DFT results

Formula  Symmetry  experiment  Theory  Remark  Formation energy per atom [eV/atom]
D022 vanadium trialuminide  -  formation enthalpy -111 kJ/mol (at 298 K, by calorimetry)  hybrid DFT (HSE06)  -  -0.4
NbPd4Au3  I4/mmm  -  DFT-PBEsol  -  -0.3
BaLa2Hg4  Immm  -  DFT-PBEsol  -  -0.5
Ni7LiCu4  Pmm2  -  optB88-vdW  doubtful: it includes the strain energy of another functional's geometry  0.0
HfTaSe3Te  Pm  -  rVV10  -  -0.8
Co4FeVS8  R3m  -  hybrid DFT (HSE06)  doubtful: it includes the strain energy of another functional's geometry  -0.3
NbWMo4  Cmmm  -  hybrid DFT (HSE06)  -  -0.1
Ba2GaO3Br  P4/nmm  -  optB88-vdW  doubtful: it includes the strain energy of another functional's geometry  -2.7
AgCuCl6  R-3  -  DFT-PBEsol  -  -0.2
La2NiCu  P2_1/m  -  DFT (r2SCAN)  -  -0.2
ZnCdSn2O6  R3  -  MACE-MPA-0 (machine-learned potential)  -  -1.6
Ti4FeAu3  P4/mmm  -  MACE-MPA-0 (machine-learned potential)  -  -0.4